## GaBSb<sub>2</sub> [No. 115]
PBEsol results
elastic constant C44: 54.97 GPa
Poisson's ratio (Hill average): 0.243
Vickers hardness (empirical estimate): 6.740 GPa
longitudinal speed of sound in a polycrystal: 4.726 km/s
transverse speed of sound in a polycrystal: 2.754 km/s
elastic Debye temperature: 320.5 K

## delafossite AgTaN<sub>2</sub> [No. 166], +1% biaxial strain in the (0001) plane
MACE-MPA-0 (machine-learned potential) results
volume: 14.0 Å³ per atom

## CsCl-type MgPd [No. 221], +2% uniaxial strain along [001]
PBEsol results
remark: without LO-TO splitting
highest zone-center phonon frequency: 255 cm⁻¹

## silica [No. 180], +1.5% shear strain between [1-100] and [11-20]
PBE+D3(BJ) results
computed smallest direct gap: 5.830 eV
lab value: unstrained SiO2 (P42/mnm): optical gap = 8.75 eV (single crystal, 290 K, optical absorption threshold)

## AlBP<sub>2</sub> [No. 31]
PBEsol results
volume: 15.5 Å³ per atom

## YNi<sub>4</sub>Al<sub>8</sub> [No. 139]
PBEsol results
remark: doubtful: it includes the strain energy of another functional's geometry
formation energy: -0.61 eV per atom

## cubic perovskite SRO, at 10 GPa
PBE results
volume: 11.8 Å³ per atom
lab value: SrRuO3 (Pnma) at ambient pressure: volume = 12.08 Å³/atom (diffraction)

## ordered Mg<sub>0.25</sub>Cd<sub>0.5</sub>Zn<sub>0.25</sub>Se [No. 82], +2.4% biaxial strain in the (001) plane, other dimensions held
WC results
computed band gap: 0.92 eV

## SnSi<sub>2</sub> [No. 12]
GFN1-xTB (tight binding) results
volume: 23.7 Å³ per atom

## ordered BaZr<sub>0.5</sub>Ti<sub>0.5</sub>Se<sub>3</sub> [No. 164], at 1.5 GPa
PBEsol results
density of states within about 0.2 eV of the Fermi level: 0.318 states/eV per atom

## copper(I) iodide [No. 156], -2% biaxial strain in the (0001) plane
GLLB-SC results
mean electron effective mass: 0.24 electron masses
lab value: unstrained CuI (F-43m): electron mass = 0.3 m_e (quoted handbook value)

## bismuth monotelluride [No. 164], -3% biaxial strain in the (0001) plane, other dimensions held
PET-MAD-S 1.6+D3(BJ) (machine-learned potential) results
energy relative to the unstrained cell: 16.29 meV/atom
mean in-plane stress, positive in tension: -2.660 GPa

## TlCu<sub>4</sub>Se<sub>3</sub> [No. 123]
PBE results
computed band gap: 0.00 eV

## ordered CsO<sub>3</sub>I<sub>0.5</sub>Br<sub>0.5</sub> [No. 8], -3% biaxial strain in the (001) plane, other dimensions held
PBEsol results
energy relative to the unstrained cell: 7.133 meV/atom
mean in-plane stress, positive in tension: -1.826 GPa

## GdTiGe [I4/mmm], -3% biaxial strain in the (001) plane
PBEsol results
computed band gap: 0.00 eV

## AcN [P63mc], +0.75% biaxial strain in the (0001) plane
r²SCAN results
strain normal to the (0001) plane: -1.314 %

## Cd<sub>3</sub>S<sub>2</sub>Te [No. 156]
PET-OMAD-S (machine-learned potential) results
formation energy: -0.51 eV per atom

## TaGe [No. 216]
r²SCAN results
density of states within about 0.2 eV of the Fermi level: 0.685 states/eV per atom
mean Fermi velocity: 4.365 10⁵ m/s
elastic constant C11: 111.2 GPa
elastic constant C12: 90.13 GPa
elastic constant C44: -8.75 GPa

## CuPt-ordered GaP<sub>0.5</sub>As<sub>0.5</sub> [No. 160], +2.25% biaxial strain in the (0001) plane, other dimensions held
GLLB-SC results
mean electron effective mass: 0.06 electron masses

## NiFe [No. 10]
PBE results
density of states within about 0.2 eV of the Fermi level: 0.809 states/eV per atom
spin polarisation near the Fermi level: -59.05 %
largest spin moment on one atom: 2.654 μB
lab value: NiFe (alloy, Fm-3m): ordered moment = 2.6 μB (for Fe, neutron diffuse scattering)

## PbCaTi2O6 [R3m]
HSE06 results
computed band gap: 3.63 eV

## palladium silicide [No. 194], at 3 GPa
MACE-MPA-0 (machine-learned potential) results
volume: 14.2 Å³ per atom
lab value: Pd2Si (P-62m) at ambient pressure: volume = 13.94 Å³/atom (diffraction)

## La<sub>7</sub>Ni<sub>3</sub> [No. 186], +1.5% shear strain between [11-20] and [0001]
optB88-vdW results
density of states within about 0.4 eV of the Fermi level: 1.086 states/eV per atom

## ordered Ta<sub>0.2</sub>Nb<sub>0.8</sub>C [No. 187], on the lattice of TaNb4N5
r2SCAN+rVV10 results
density of states within about 0.2 eV of the Fermi level: 0.679 states/eV per atom